When In0.75Ga0.25P (P63mc) is measured, the band gap is 1.6 eV (nanostructure, 10 K, photoluminescence assigned to band-to-band emission). ordered In0.75Ga0.25P (space group Amm2) was studied in r²SCANh, where its calculated band gap equals 1.49 eV.

Within DFT (PBEsol), In2SiO (space group R-3m) is found to have a wavenumber of the lowest-lying optical phonon at the Brillouin zone centre (negative if imaginary) of 42.17 1/cm.

ordered Cs1.5Rb0.5Te (space group P-4m2) was studied in r2SCAN meta-GGA, where its volume per atom equals 58.3 Å3/atom.

ScY2P (space group R-3m) was studied in HISS+SOC, where its D(E) averaged from about 0.2 eV below to about 0.2 eV above EF equals 0.808 states/eV per atom and its Fermi-surface average of vF equals 2.041 10⁵ m/s.

V3MoSi2 (space group Fmm2) was studied in MACE-MPA-0 (machine-learned potential), where its formation energy equals -0.41 eV/atom.

Cr3Si (space group Pm-3n) was studied in DFT (PBEsol), where its D(E) averaged from about 0.2 eV below to about 0.2 eV above EF equals 0.683 states/eV per atom.

Within BEEF-vdW, W3Mo5 (space group Fmmm) is found to have a formation energy of 0.00 eV/atom.

TaTi2Al4 (space group I4/mmm) was studied in DFT (PBEsol) (remark: without LO-TO splitting), where its highest Γ-point phonon frequency equals 446 1/cm.